Calculated properties

Within HSEsol, a sheet of SnSSe (space group P3m1) (5 layers) is found to have a computed VBM–CBM gap of 1.25 eV. In the lab, SnSSe (alloy, P-3m1) shows a band gap of 1.59 eV (nanostructure, diffuse reflectance).